Simulation summary

Crystal & Symmetry & System & Functional & Result & measured \\
\hline
hexagonal Cu2MoTi & P-6m2 & fixed TiTaCu2 cell & GGA-PBEsol & out-of-plane (c-axis) ρλ product 9.810 10⁻¹⁶ Ω m² & - \\
niccolite (nickel arsenide) & - & +2% biaxial (0001) strain at constant perpendicular cell length & revPBE & DOS within ~0.2 eV of EF 0.702 states/eV per atom; total energy per atom referenced to zero strain 9.561 meV atom⁻¹; avg. in-plane stress (+ = tension) 4.771 GPa & - \\
half-Heusler CoZrSb & - & fixed ZrCoBi cell & LDA & hole effective mass mh* harmonically averaged over directions 1.258 m₀; highest spin moment of any atom 0.000 μ_B & - \\
zinc-blende silver bromide & - & - & r²SCAN & average volume per atom 30 Å3/atom & AgBr (Fm-3m): volume = 24.07 Å³/atom (diffraction) \\
antifluorite Li2S & Fm-3m & +1.5% biaxial strain in the (110) plane & PET-MAD-S 1.6 (machine-learned potential) & average volume per atom 16 Å3/atom & unstrained Li2S (Fm-3m): volume = 15.62 Å³/atom (diffraction) \\
hexagonal Ti2CS & P63/mmc & +2% biaxial (0001) strain at constant perpendicular cell length & GGA-PBEsol & intrinsic resistivity at 300 K 18 μΩ·cm & unstrained Ti2CS (211 MAX phase, P63/mmc): resistivity = 52 μΩ cm (300 K) \\
tetragonal Zn3Ni & P4/mmm & fixed NiCu3 cell & r²SCAN & out-of-plane (c-axis) ρλ product 6.240 10⁻¹⁶ Ω m² & - \\
tetragonal AlBP2 & P-4m2 & - & GW (G0W0 from PBE) & calculated band gap 1.3 eV & - \\
cubic TlO4Cl & F-43m & - & GGA-PBEsol & average volume per atom 18 Å3/atom & volume = 18.36 Å³/atom (diffraction) \\
w-boron nitride & - & +3% [1-100]/[0001] shear strain & GGA-PBEsol & average nearest-neighbor distance 1.551 Å; smallest first-neighbour distance of nitrogen 1.549 Å; longest N bond length in the first coordination shell 1.574 Å & - \\
rhombohedral InBPSb & R3m & -1.5% equibiaxial strain in (0001) & r2SCAN+rVV10 & hole effective mass mh* harmonically averaged over directions 0.176 m₀; total energy per atom referenced to zero strain 5.701 meV atom⁻¹; avg. in-plane stress (+ = tension) -2.795 GPa & - \\
CuAu-ordered Al0.5Ga0.5As & P-4m2 & - & GFN1-xTB (tight binding) & average volume per atom 23 Å3/atom & - \\